## Li4Ga4SSe7 in P3m1
PET-OMat-S (machine-learned potential) results
remark: doubtful: it includes the strain energy of another functional's geometry
energy of formation: -0.51 eV/atom

## MnMoH in P3m1
PET-OMat-S (machine-learned potential) results
remark: without LO-TO splitting
top optical phonon: 924 cm-1

## Ru4GeSi in P-6m2, under an applied pressure of 6 GPa
PBEsol results
lattice constant a: 4.172 Å
lattice constant c: 5.207 Å
density: 10.68 g/cm³
mean distance to the nearest neighbour: 2.461 Å
shortest distance from Ge to its first shell of neighbours: 2.409 Å
longest distance from Ge to its first shell of neighbours: 2.747 Å

## MoS2, sheet, +1.5% biaxial strain in its plane
rev-vdW-DF2 results
ionization energy: 5.85 eV

## NbMnCoAl in F-43m, under biaxial strain of -0.5% in the (001) plane
PBE results
remark: doubtful: it includes the strain energy of another functional's geometry
energy relative to the unstrained cell: 3.885 meV/atom

## BaCaMn2O6 in P-6m2, in the unit cell of BaSrMn2O6
LDA results
largest spin moment on one atom: 2.565 μB

## yttrium scandate (YScO3) in P3m1
PBEsol results
hole mass (harmonic mean over directions): 0.884 m_e

## InAl3N4 in Cm, uniaxially strained by -1% along [001]
PET-OMAD-S (machine-learned potential) results
energy relative to the unstrained cell: 0.875 meV/atom
uniaxial stress, positive in tension: -2.428 GPa

## ScGaN2 in P4/mmm, under biaxial strain of -0.5% in the (100) plane
PBEsol results
volume: 10.4 Å³/atom

## Zr3Ga2 in P4/mbm, in the unit cell of Nb3Ga2
LDA results
density of states within about 0.2 eV of the Fermi level: 0.937 states/eV per atom

## AlGa2N3 in Imm2, under biaxial strain of +1.5% in the (001) plane
PBEsol results
lattice constant a: 3.201 Å
lattice constant b: 9.600 Å
lattice constant c: 4.378 Å
density: 5.146 g/cm³
mean distance to the nearest neighbour: 1.918 Å
shortest distance from Ga to its first shell of neighbours: 1.955 Å

## tetrairon nitride (Fe4N) in P-43m
PET-OMat-S (machine-learned potential) results
volume: 10.9 Å³/atom
experiment: volume = 10.89 Å³/atom (diffraction)